Simulation summary

## barium iridium nickel oxide (Ba2IrNiO6) (Fm-3m, No. 225)
r²SCAN results
Hill-averaged shear modulus GH: 76.12 GPa
Young's modulus (Voigt–Reuss–Hill average): 194.2 GPa
largest local spin magnetic moment μ_spin: 1.763 Bohr magnetons
Poisson's ratio νH in the Hill approximation: 0.276
longitudinal wave velocity of the polycrystalline aggregate: 5.559 km s⁻¹
polycrystalline transverse sound velocity: 3.093 km s⁻¹

## intermetallic Co2FePd5 (I4/mmm, No. 139)
SevenNet-0 (machine-learned potential) results
remark: without LO-TO splitting
highest-frequency Γ mode without LO–TO splitting: 221 cm-1

## lutetium scandium gold oxide (LuScAu2O6) (P2/m, No. 10)
rMS-RPBEl results
remark: doubtful
directional harmonic mean hole mass ⟨1/mh*⟩⁻¹: 0.924 m_0

## ordered Y3Al0.5Ga0.5Se2 (C2/m, No. 12)
r²SCAN results
remark: without LO-TO splitting
highest-frequency Γ mode without LO–TO splitting: 305 cm-1

## 8H-ZnS, at a pressure of 12 GPa
r²SCAN results
cell volume per atom: 17 Å³ per atom
measured: ZnS (8-layer polytype, P63mc) at ambient pressure: volume 19.71 Å³/atom (diffraction)

## strontium titanium niobium oxide (SrTiNb2O8) (C2/m, No. 12)
SevenNet-0 (machine-learned potential) results
lowest optical phonon frequency at Γ (imaginary shown as negative): 64.69 cm-1

## LaTeO3F (P-1, No. 2)
r²SCAN results
formation energy: -2.6 eV atom⁻¹

## TiRh2Sn (I4/mmm)
WC results
electronic density of states near the Fermi level (within about 0.2 eV): 0.574 states/eV per atom
average Fermi velocity: 2.454 10⁵ m/s

## ZrTeS4 (P2/m)
rVV10 results
cell volume per atom: 24 Å³ per atom

## ordered Cd0.25Hg0.75Te0.25S0.25Se0.5 (Amm2, No. 38)
r²SCAN results
D_calc: 7.149 g/cm³
average distance from each atom to its closest neighbor: 2.634 Å
a-axis length: 4.391 Å
lattice constant b: 8.781 Å
cell parameter along the c axis: 12.43 Å
mean bond length between the Hg site and its 4 nearest neighbours: 2.689 Å

## intermetallic Mo2Pd5Ir (Amm2, No. 38), +1.12% shear, axes [100] and [001]
r²SCAN results
lowest optical phonon frequency at Γ (imaginary shown as negative): 69.48 cm-1

## Rb2Li2Cd2SeS3 (C2)
GGA-PBEsol results
cell volume per atom: 24 Å³ per atom

## titanium tin platinum selenide (TiSnPtSe6) (P312, No. 149), at a pressure of 1.5 GPa
rVV10 results
remark: without LO-TO splitting
highest-frequency Γ mode without LO–TO splitting: 217 cm-1

## PdAu2InSb (P3m1)
GGA-PBEsol results
formation energy: -0.1 eV atom⁻¹

## mercury lead chloride (HgPb2Cl4) (C2/m, No. 12)
PET-OMAD-S (machine-learned potential) results
lowest optical phonon frequency at Γ (imaginary shown as negative): 11.61 cm-1

## calcium aluminum sulfide (CaAl2S4) (R-3m, No. 166), +3% shear, axes [1-100] and [0001]
HSE06+D3 results
average distance from each atom to its closest neighbor: 2.286 Å
distance from sulfur to the closest atom in its first coordination shell: 2.144 Å
distance from S to its farthest first-shell neighbor: 2.358 Å